We ran r2SCAN+rVV10 on the (001) facet of cotunnite-type MnF2 (3.4 Å thick) (remark: not the ground state) and found that its maximum local spin moment is 4.413 μB. When NiPdCo2Fe4 (P4mm) is calculated with DFT (PBEsol), the maximum local spin moment is 2.823 μB. When the (110) facet of NbRuO4 (I4_1md) (7.2 Å thick) is calculated with HISS, the maximum local spin moment is 0.765 μB. When R-phase FeBiO3 is calculated with MS0, the maximum local spin moment is 3.980 μB. Measurements on it find an ordered moment of 4.11 μB (rhombohedrally distorted perovskite, single crystal, for Fe). We ran LDA+U on CrCoTe2Br2 (P-1) and found that its maximum local spin moment is 3.413 μB. When Zn3CoTe4O12 (P-1) is calculated with r2SCAN+rVV10, the maximum local spin moment is 2.622 μB and the ΔE_mix vs. Pnma CoTeO3 and Pnma ZnTeO3 is 0.033 meV/atom. We ran HISS on the (010) facet of RuSr2KO5 (Immm) (9.1 Å thick) (remark: not the ground state) and found that its maximum local spin moment is 1.917 μB. We ran hybrid DFT (HSE06) on platinum-site tungsten (W_{Pt}) in CoPtO2 delafossite (site fraction 1/7) (remark: doubtful: differences from other cells or methods may come from unequal k-meshes, smearings or other settings) and found that its maximum local spin moment is 1.200 μB.